{"compound": "CaZrPt2", "space_group": "P4/mmm", "method": "AM05", "formation energy [eV atom⁻¹]": -0.91}
{"compound": "TiNiSi4", "space_group": "R-3m", "method": "DFT (LDA)", "V/N [Å³ per atom]": 14.1}
{"compound": "ScNbW4", "space_group": "F-43m", "method": "SCAN", "N(E) within ~0.2 eV of EF [states/eV per atom]": 0.378}
{"compound": "TiAu4", "space_group": "I4/m", "method": "optB88-vdW", "N(E) within ~0.4 eV of EF [states/eV per atom]": 0.771}
{"compound": "Au2CdGeSeSTe2", "space_group": "Cm", "method": "DFT-r2SCAN", "remark": "doubtful: the gap is so narrow that the bands may be inverted", "electron band mass [m₀]": 0.28}
{"compound": "Sn3Si2Ge", "space_group": "Imm2", "method": "DFT-PBEsol", "remark": "without LO-TO splitting", "ω_max(Γ) [cm^-1]": 379}
{"compound": "Y2ScAlN4", "space_group": "Pmmm", "method": "DFT-PBEsol", "electron band mass [m₀]": 0.18}
{"compound": "SiSTe", "space_group": "P21/c", "method": "BEEF-vdW", "formation energy [eV atom⁻¹]": -0.37}
{"compound": "CsLi2Sb", "space_group": "Pmmn", "method": "DFT-PBEsol", "formation energy [eV atom⁻¹]": -0.59}
{"compound": "NaTlFe2Te4", "space_group": "C2", "method": "PBE0", "net spin moment [Bohr magnetons per atom]": 0.00}
{"compound": "BaTa2O6", "space_group": "P-31m", "method": "DFT-r2SCAN", "bulk modulus [GPa]": 98}
{"compound": "calcium selenogallate", "space_group": "I422", "method": "DFT-PBEsol", "remark": "without LO-TO splitting", "ω_max(Γ) [cm^-1]": 286}
{"compound": "Sn5Si2C", "space_group": "P3m1", "system": "at 8 GPa", "method": "optB86b-vdW", "V/N [Å³ per atom]": 23.6}
{"compound": "MgCdAl4O8", "space_group": "F-43m", "method": "DFT-PBEsol", "electron band mass [m₀]": 0.34}
{"compound": "Li4HF3", "space_group": "Pm-3m", "method": "PBEsol+D3(BJ)", "electron band mass [m₀]": 1.27}
{"compound": "GaAl3N4", "space_group": "P-4m2", "method": "TASK", "computed band gap Eg [eV]": 4.52, "lab value": "GaAl3N4 (alloy, P63mc): band gap 5.2 eV (film, doped, 295 K, photoluminescence)"}
{"compound": "Ag6BiSb", "space_group": "Pmm2", "method": "DFT-PBEsol", "formation energy [eV atom⁻¹]": 0.04}
{"compound": "Ti3VC2Si2", "space_group": "Pm", "method": "DFT-r2SCAN", "formation energy [eV atom⁻¹]": -0.76}
{"compound": "Sn4GeTe5", "space_group": "I4", "system": "sheared by +3.38% between the [100] and [001] axes", "method": "DFT-HSE06", "computed band gap Eg [eV]": 0.42}
{"compound": "In3GaAl2N6", "space_group": "P3m1", "system": "-1.2% biaxial strain in the (0001) plane", "method": "PET-OMAD-S (machine-learned potential)", "lowest q = 0 optical phonon frequency ν_opt (minus sign if imaginary) [cm^-1]": 50.03}
{"compound": "CuAl4GaO8", "space_group": "R3m", "method": "MACE-MPA-0 (machine-learned potential)", "transverse acoustic velocity vT in polycrystalline form [km s⁻¹]": 4.433, "elastic-constant Debye temperature TD [K]": 690.0}
{"compound": "La2CdCu", "space_group": "P4/mmm", "method": "r²SCAN+SOC", "N(E) within ~0.2 eV of EF [states/eV per atom]": 0.919, "average vF [10⁵ m/s]": 3.596}
{"compound": "FeCu4In", "space_group": "F-43m", "method": "GAM", "remark": "not the ground state", "net spin moment [Bohr magnetons per atom]": 0.56}
{"compound": "CdAg", "space_group": "P4/nmm", "system": "at the lattice parameters of AuAg", "method": "rev-vdW-DF2", "N(E) within ~0.2 eV of EF [states/eV per atom]": 0.264, "average vF [10⁵ m/s]": 12.09}